delta-HAlO2 [#31] ((001) biaxial strain, ε∥ = +3%, ε⊥ = 0) was studied in PBE, where its hole mass (harmonic mean over directions) equals 1.872 m_e, its energy relative to the unstrained cell equals 15.24 meV/atom and its mean in-plane stress, positive in tension equals 10.38 GPa.

Within LDA (VWN), O3-NaCoO2 [R-3m] (+1% biaxial strain in the (0001) plane, other dimensions held) (remark: doubtful) is found to have a hole mass (harmonic mean over directions) of 3.659 m_e.

Within revPBE+D3(BJ), rutile SnO2 [#136] ((001) in-plane biaxial strain of +1.5%) (remark: doubtful: the gap is so narrow that the bands may be inverted) is found to have a hole mass (harmonic mean over directions) of 1.529 m_e.

3C-SiC [F-43m] was studied in vdW-DF-cx, where its hole mass (harmonic mean over directions) equals 0.495 m_e. In experiments on SiC (F-43m), the hole mass is 0.45 m_e (3C).

Within r2SCAN, K2NiF4-type Cs2CdCl4 (remark: doubtful) is found to have a hole mass (harmonic mean over directions) of 0.854 m_e.

Within PBEsol, La2 O2 Te1 [#139] ((001) in-plane biaxial strain of +1.5%) (remark: doubtful) is found to have a hole mass (harmonic mean over directions) of 0.504 m_e.

wurtzite AlN [P63mc] (at 3 GPa) was studied in mBJ, where its hole mass (harmonic mean over directions) equals 0.758 m_e.

half-Heusler ScNiSb was studied in WC (remark: doubtful: the gap is so narrow that the bands may be inverted), where its hole mass (harmonic mean over directions) equals 0.353 m_e.

ordered K0.75Li0.25Br [#221] was studied in PBE, where its hole mass (harmonic mean over directions) equals 1.320 m_e, its shear modulus (Hill average) equals 8.27 GPa, its Young's modulus (Hill average) equals 20.96 GPa, its highest zone-centre vibration of the computed cell equals 135.8 cm⁻¹, its Poisson's ratio (Hill average) equals 0.267 and its longitudinal speed of sound in a polycrystal equals 3.124 km/s.

tetragonal PbTiO3 [#99] (under an applied pressure of 15 GPa) was studied in PBE, where its hole mass (harmonic mean over directions) equals 0.419 m_e.

Al2 As2 In1 P1 [#119] was studied in r2SCAN, where its hole mass (harmonic mean over directions) equals 0.245 m_e.

ordered NaBr0.5Cl0.5 [#123] was studied in PBEsol, where its hole mass (harmonic mean over directions) equals 1.067 m_e, its shear modulus (Hill average) equals 13.64 GPa, its Young's modulus (Hill average) equals 34.39 GPa, its highest zone-centre vibration of the computed cell equals 181.5 cm⁻¹, its energy of mixing from NaCl and NaBr in the Fm-3m structure equals 11.82 meV/atom and its Poisson's ratio (Hill average) equals 0.261.

Within PBE, Ge1 Hf1 Ni1 [#216] ((001) biaxial strain, ε∥ = -3.6%, ε⊥ = 0) is found to have a hole mass (harmonic mean over directions) of 0.514 m_e, an energy relative to the unstrained cell of 49.46 meV/atom and a mean in-plane stress, positive in tension of -15.01 GPa.

calcite (CaCO3) was studied in r2SCAN, where its hole mass (harmonic mean over directions) equals 2.634 m_e.

Within rev-vdW-DF2, B1 N1 [#187] ((0001) biaxial strain, ε∥ = -4.5%, ε⊥ = 0) (remark: doubtful) is found to have a hole mass (harmonic mean over directions) of 0.853 m_e.

Within r2SCAN, C2 Si1 Ti1 [#156] is found to have a hole mass (harmonic mean over directions) of 0.395 m_e.

zinc-blende InP [F-43m] (+1.2% uniaxial strain along [111]) was studied in PBEsol, where its hole mass (harmonic mean over directions) equals 0.105 m_e, its shear modulus (Hill average) equals 31.97 GPa, its Young's modulus (Hill average) equals 82.33 GPa, its energy relative to the unstrained cell equals 1.209 meV/atom and its uniaxial stress, positive in tension equals 1.273 GPa. Experimentally, unstrained InP (F-43m) has a hole mass of 0.4 m_e (298 K). Experimentally, unstrained InP (zincblende, F-43m) has a shear modulus of 36.5 GPa (isotropic polycrystal average) and a Young's modulus of 92 GPa (single crystal, 300 K, any direction within (111) plane, derived from measured elastic constants, ultrasound velocity).

cristobalite-type BPO4 [#82] (under an applied pressure of 3 GPa) was studied in PBEsol (remark: doubtful), where its hole mass (harmonic mean over directions) equals 2.209 m_e.

Within SCAN, In1 Na1 O2 [#166] (remark: doubtful) is found to have a hole mass (harmonic mean over directions) of 1.480 m_e.

Within WC, GaAlP2 [P-4m2] (+2% biaxial strain in the (001) plane) is found to have a hole mass (harmonic mean over directions) of 0.297 m_e, an energy relative to the unstrained cell of 6.459 meV/atom and a mean in-plane stress, positive in tension of 2.454 GPa.

Within r2SCAN, Ca1 Mo1 O4 [#141] (remark: doubtful) is found to have a hole mass (harmonic mean over directions) of 8.709 m_e.

Within PBEsol, CuAu-ordered In0.5Ga0.5P [#115] is found to have a hole mass (harmonic mean over directions) of 0.160 m_e, a shear modulus (Hill average) of 40.39 GPa, a Young's modulus (Hill average) of 102.8 GPa, an elastic constant C11 of 136.3 GPa and an elastic constant C12 of 30.97 GPa.

wurtzite ZnO [P63mc] (+1.6% biaxial strain in the (0001) plane, other dimensions held) was studied in GLLB-SC, where its hole mass (harmonic mean over directions) equals 0.625 m_e. In the lab, unstrained ZnO (wurtzite, P63mc) shows a hole mass of 0.59 m_e.

Within PBEsol, N2 Si1 Zn1 [#156] is found to have a hole mass (harmonic mean over directions) of 0.638 m_e, a shear modulus (Hill average) of 94.88 GPa, a Young's modulus (Hill average) of 243.2 GPa, an elastic constant C11 of 321.7 GPa and an elastic constant C12 of 126.8 GPa.

frankdicksonite (BaF2) was studied in LDA, where its hole mass (harmonic mean over directions) equals 3.135 m_e.

Within LDA, ordered Sc0.5Al0.5N [#166] ((0001) in-plane biaxial strain of -0.8%) is found to have a hole mass (harmonic mean over directions) of 0.485 m_e, an energy relative to the unstrained cell of 2.270 meV/atom and a mean in-plane stress, positive in tension of -4.887 GPa.

Ga2 Hg1 Se4 [#82] (using the HgGa2S4 cell parameters) was studied in r2SCAN+D3(BJ), where its hole mass (harmonic mean over directions) equals 0.251 m_e.

fluorite CdF2 ((001) in-plane biaxial strain of +2.4%) was studied in r2SCAN (remark: doubtful), where its hole mass (harmonic mean over directions) equals 2.633 m_e.

Within PBEsol, Te1 Zn1 [#216] ((110) in-plane biaxial strain of -1%) is found to have a hole mass (harmonic mean over directions) of 0.188 m_e, a shear modulus (Hill average) of 24.22 GPa, a Young's modulus (Hill average) of 63.32 GPa, an energy relative to the unstrained cell of 2.334 meV/atom and a Poisson's ratio (Hill average) of 0.307. Experimentally, unstrained Te1 Zn1 (F-43m) has a shear modulus of 23.5 GPa, a Young's modulus of 61.3 GPa (bulk sample, nanoindentation) and a Poisson's ratio of 0.3 (isotropic average of measured elastic constants). Experimentally, unstrained Te1 Zn1 (zincblende, F-43m) has a hole mass of 0.6 m_e.

Within PBE, zinc-blende AlSb ([001]–[110] shear strain: +5.4%) is found to have a hole mass (harmonic mean over directions) of 0.166 m_e, an energy relative to the unstrained cell of 10.02 meV/atom and a shear stress of 1.965 GPa. As measured, unstrained AlSb (F-43m) has a hole mass of 0.4 m_e.

zinc-blende GaP [F-43m] (-1.5% biaxial strain in the (001) plane) was studied in PBE+rVV10L, where its hole mass (harmonic mean over directions) equals 0.207 m_e, its energy relative to the unstrained cell equals 4.228 meV/atom and its mean in-plane stress, positive in tension equals -2.131 GPa. In experiments on unstrained GaP (sphalerite, F-43m), the hole mass is 0.67 m_e.

Within LDA, ordered Al0.25Sc0.25In0.5N [#166] is found to have a hole mass (harmonic mean over directions) of 0.581 m_e.